Computed values

Formula & Symmetry & Case & Theory & Remark & Result & measured \\
\hline
scandium carbide (Sc$_{4}$C$_{3}$) & I$\bar{4}$3d & In atom occupying a Sc lattice site, 1 of 16 replaced & hybrid DFT (HSE06) & - & calculated width of the largest electronic gap close to E$_{F}$ 1.081 eV; calculated highest occupied to lowest unoccupied eigenvalue gap 1.081 eV & - \\
chalcopyrite ZnGeAs$_{2}$ & - & - & r2SCANh & - & calculated width of the largest electronic gap close to E$_{F}$ 1.031 eV; calculated highest occupied to lowest unoccupied eigenvalue gap 1.031 eV & band gap = 1.15 eV \\
stannite SnCdCu$_{2}$S$_{4}$ & - & Pb atom occupying a Cu lattice site, 1 of 8 replaced & DFT-PBEsol & doubtful & calculated width of the largest electronic gap close to E$_{F}$ 0.208 eV & undoped SnCdCu2S4 (stannite, I-42m): band gap = 1.29 eV (direct) \\
double perovskite NbAlSr$_{2}$O$_{6}$ & - & Rb atom occupying a Sr lattice site, 1 of 8 replaced & r2SCAN+D3(BJ) & - & calculated width of the largest electronic gap close to E$_{F}$ 3.543 eV; calculated highest occupied to lowest unoccupied eigenvalue gap 0.000 eV & - \\
orthorhombic InGdO$_{3}$ & - & neutral antisite In on the Gd sublattice, 40-site supercell & hybrid DFT (HSE06) & - & calculated width of the largest electronic gap close to E$_{F}$ 3.647 eV; calculated highest occupied to lowest unoccupied eigenvalue gap 3.647 eV; total magnetic moment per cell 49 μ_B; maximum site-projected spin moment 6.932 μ_B & - \\
strontium tin oxide (Sr$_{2}$SnO$_{4}$) & Cmce & W atom occupying a Sr lattice site, 1 of 8 replaced & DD-RSH-CAM & - & calculated width of the largest electronic gap close to E$_{F}$ 3.501 eV; calculated highest occupied to lowest unoccupied eigenvalue gap 3.501 eV & undoped Sr2SnO4 (Cmce): optical gap = 4.6 eV (roughly, at an unstated temperature, by optical absorption) \\
La3O4At & P4/mmm & - & hybrid DFT (HSE06) & - & calculated width of the largest electronic gap close to E$_{F}$ 3.891 eV; calculated highest occupied to lowest unoccupied eigenvalue gap 3.891 eV & - \\
Cu$_{2}$Ba$_{2}$SSe$_{2}$ & C2/m & neutral antisite S on the Se sublattice, 28-site supercell & hybrid DFT (HSE06) & - & calculated width of the largest electronic gap close to E$_{F}$ 2.040 eV; calculated highest occupied to lowest unoccupied eigenvalue gap 2.040 eV & - \\
magnesium zinc oxide (Mg$_{7}$ZnO$_{8}$) & Pmmm & neutral Mg vacancy defect (site 3 of 4), 32-site supercell & hybrid DFT (HSE06) & doubtful: the moment doesn't fit the electron count, so bands are partly filled on this k-mesh & calculated width of the largest electronic gap close to E$_{F}$ 5.313 eV; calculated highest occupied to lowest unoccupied eigenvalue gap 0.000 eV; total magnetic moment per cell 1 μ_B; maximum site-projected spin moment 0.112 μ_B & - \\
gadolinium indium oxide (Gd$_{3}$InO$_{6}$) & Cmc2$_{1}$ & neutral Gd self-interstitial, 40-site supercell & hybrid DFT (HSE06) & - & calculated width of the largest electronic gap close to E$_{F}$ 1.785 eV; calculated highest occupied to lowest unoccupied eigenvalue gap 0.302 eV; total magnetic moment per cell 90 μ_B; maximum site-projected spin moment 6.924 μ_B & - \\
MnSb$_{4}$Se$_{7}$ & C2/m & neutral O at an interstitial site, 36-site supercell & hybrid DFT (HSE06) & not the ground state; doubtful: the moment doesn't fit the electron count, so bands are partly filled on this k-mesh & calculated width of the largest electronic gap close to E$_{F}$ 0.840 eV; calculated highest occupied to lowest unoccupied eigenvalue gap 0.000 eV; total magnetic moment per cell 13.5 μ_B; maximum site-projected spin moment 4.527 μ_B & - \\
β-CuCNS & P6$_{3}$mc & O atom occupying a N lattice site, 1 of 8 replaced & HSE06+D3(BJ) & - & calculated width of the largest electronic gap close to E$_{F}$ 1.934 eV; calculated highest occupied to lowest unoccupied eigenvalue gap 0.493 eV; total magnetic moment per cell 1 μ_B; maximum site-projected spin moment 0.327 μ_B & undoped CuCNS (P63mc): band gap = 3.6 eV \\